Calculated properties

Zr2Zn3Ga (space group Fmmm), (102) surface by DFT (r2SCAN) -> specific surface energy 1.59 J m-2
SnO (space group #31) by r2SCAN+rVV10 -> rigidity modulus 15 GPa, Young's modulus 37 GPa
Cu2HgSnTe2S2 (space group C2) by DFT (r2SCAN) -> total magnetic moment per atom 0.00 μB/atom
MgK2GeTe4 (space group #121) by r2SCAN+rVV10 -> volumetric mass density 4.36 g/cm^3, energy above the convex hull of competing phases -28 meV/atom, atomisation energy per atom 3.06 eV atom⁻¹
TaS5 (space group #11) by r2SCAN+D4 -> rigidity modulus 17 GPa, Young's modulus 43 GPa
AlCdSbS (space group #160) by DFT (r2SCAN) (remark: no self-trapped carrier was found) -> hole self-trapping energy 0.00 eV
SrSm2Mo4O16 (space group C2/c) by hybrid DFT (HSE06) (remark: 4f levels left out) -> calculated VBM–CBM gap 4.92 eV
Ni8V (space group #139) by DFT (r2SCAN) -> volumetric mass density 9.03 g/cm^3, energy above the convex hull of competing phases 8 meV/atom, atomisation energy per atom 4.75 eV atom⁻¹, D(EF) 0.99 per eV per atom
Mg12Ba (space group #139) by DFT (PBEsol) -> volumetric mass density 2.18 g/cm^3, energy above the convex hull of competing phases 5 meV/atom, D(EF) 0.43 per eV per atom
RuNi5Sc6 (space group #65), (1 1 1) face, treated as non-magnetic by DFT (r2SCAN) -> specific surface energy 1.67 J m-2
Mg3TeO6 (space group R-3) by hybrid DFT (HSE06) -> calculated minimum direct band gap 5.34 eV
TlSbSeS (space group #2) by r2SCAN+rVV10 -> rigidity modulus 10 GPa, Young's modulus 26 GPa
Ta2Sr4O9 (space group #165) by DFT (r2SCAN) -> total magnetic moment per atom 0.00 μB/atom
Bi(N3)3 (space group P-1) by r2SCAN+D4 -> cell volume per atom 13.7 A^3/atom
Ag3GeS4 (space group I-42m), neutral Ag vacancy by r2SCAN+rVV10 -> ΔM_tot per vacancy 0.00 Bohr magnetons
GaMg2BaSi (space group #107), (1 0 3) face by DFT (r2SCAN) (remark: on the MgSi side of (103), next to Ba and Si) -> r2SCAN H2* dissociation barrier 0.40 eV, dissociative adsorption barrier of gas-phase H2 (r2SCAN) 0.32 eV, r2SCAN TS energy for H2 dissociation relative to the gas-phase molecule and clean surface 0.32 eV
LuYO2(O2) (space group Cm) by hybrid DFT (HSE06) -> calculated VBM–CBM gap 5.76 eV
rock-salt CaTe (space group #225), Br at the Te position (Br(Te)) by a hydrogen-like model (on r2SCAN+rVV10's band mass) (remark: a hydrogen-like estimate) -> HSE06-calculated depth ΔE of the deepest defect level from the closer of Ec and Ev 0.04 eV, HSE06 bromine donor ionization energy 0.04 eV
Rh4KAs12 (space group #204) by r2SCAN+rVV10 -> total magnetic moment per atom 0.00 μB/atom
In24PaV7O56 (space group Fmm2) by hybrid DFT (HSE06) -> calculated VBM–CBM gap 2.89 eV
Sb16Se21S3 (space group #2) by HSE06+D3 -> calculated minimum direct band gap 1.42 eV, calculated energy gap including spin-orbit interaction 1.31 eV, volumetric mass density 6.07 g/cm^3, energy above the convex hull of competing phases 1 meV/atom
chalcopyrite InCuTe2 by hybrid DFT (HSE06) -> calculated VBM–CBM gap 0.97 eV [lab value: band gap = 0.95 eV]
YbB12 (space group #225) by r2SCAN+rVV10 -> cell volume per atom 8.0 A^3/atom [lab value: volume = 7.98 Å³/atom (160 K, diffraction)]
Ba2SnTe3 (space group C2/c), no spin by HSEsol -> calculated minimum direct band gap 2.23 eV, volumetric mass density 5.47 g/cm^3